First-principles data

DFT (r2SCAN) predicts that Mn$_2$O$_3$ (Im-3, #204) has a largest atomic moment of 4.55 μB, a magnetisation of 1.30 T, a size of the spin polarisation at Fermi level of 100 % and a lead of parallel spins over the best other order of -8.5 meV per magnetic atom. Measurements on Mn2O3 (Pbca) find an ordered moment of 3.3 μB (for Mn, 2 K, neutron powder diffraction). DFT (PBE) predicts that ScMn2Pt4Ga (Cmmm) has a largest atomic moment of 3.75 μB, a magnetisation of 0.00 T, a size of the spin polarisation at Fermi level of 0.0 % and a lead of parallel spins over the best other order of -122 meV per magnetic atom. DFT (r2SCAN) predicts that RuI2F2 (Cmmm) has a largest atomic moment of 1.11 μB, a magnetisation of 0.00 T and a lead of parallel spins over the best other order of -27 meV per magnetic atom. DFT (r2SCAN) predicts that Ac$_7$CoN$_2$ (P-3m1, #164) has a largest atomic moment of 1.58 μB, a magnetisation of 0.03 T and a size of the spin polarisation at Fermi level of 5 %. r2SCAN+U gives AgFe5O8 (F-43m) (remark: the magnetic order is undecided) a largest atomic moment of 3.93 μB, a magnetisation of 1.10 T and a lead of parallel spins over the best other order of -106 meV per magnetic atom. r2SCAN+rVV10 gives RbCr$_3$O$_8$ (C2/m, #12) a largest atomic moment of 2.21 μB, a magnetisation of 0.00 T and a lead of parallel spins over the best other order of -11 meV per magnetic atom. DFT (r2SCAN) predicts that Fe$_7$Sb (Im-3m, #229) has a largest atomic moment of 2.92 μB, a magnetisation of 2.10 T, a size of the spin polarisation at Fermi level of 24 % and a lead of parallel spins over the best other order of 236 meV per magnetic atom. DFT (r2SCAN) gives Ba2BiRuO6 (R-3) a largest atomic moment of 1.63 μB, a magnetisation of 0.00 T and a lead of parallel spins over the best other order of -22 meV per magnetic atom. DFT (r2SCAN) predicts that CaLa$_3$Ni$_4$O$_{12}$ (P-42m, #111) has a largest atomic moment of 0.81 μB, a magnetisation of 0.16 T, a size of the spin polarisation at Fermi level of 100 % and a lead of parallel spins over the best other order of 7 meV per magnetic atom. DFT (r2SCAN) gives ScFe$_4$Be$_8$ (I4/mmm, #139) a largest atomic moment of 1.98 μB, a magnetisation of 0.00 T, a size of the spin polarisation at Fermi level of 0.0 % and a lead of parallel spins over the best other order of -35 meV per magnetic atom. DFT (r2SCAN) predicts that MnHgSn (P4/nmm) (remark: the magnetic order is undecided) has a largest atomic moment of 4.08 μB, a magnetisation of 0.00 T, a size of the spin polarisation at Fermi level of 0.0 % and a lead of parallel spins over the best other order of -2 meV per magnetic atom. DFT (r2SCAN) predicts that NaCo₂Al₃O₉ (P3̄) (remark: the magnetic order is undecided) has a largest atomic moment of 0.69 μB, a magnetisation of 0.17 T and a size of the spin polarisation at Fermi level of 100 %. r2SCAN+U predicts that Ba$_3$Mn$_2$O$_5$ (I2$_1$3, #199) has a largest atomic moment of 3.78 μB, a magnetisation of 0.00 T and a lead of parallel spins over the best other order of -75 meV per magnetic atom. DFT (r2SCAN) gives ScCrFeSi$_2$ (Pbcm, #57) a largest atomic moment of 2.34 μB, a magnetisation of 0.00 T and a lead of parallel spins over the best other order of -328 meV per magnetic atom. DFT (r2SCAN) gives CoRhGe (Cmcm, #63) a largest atomic moment of 1.68 μB, a magnetisation of 0.00 T, a size of the spin polarisation at Fermi level of 0.0 % and a lead of parallel spins over the best other order of -54 meV per magnetic atom. DFT (r2SCAN) gives GdU2SbO4 (P4/mmm) a largest atomic moment of 6.88 μB, a magnetisation of 0.00 T and a lead of parallel spins over the best other order of -10 meV per magnetic atom.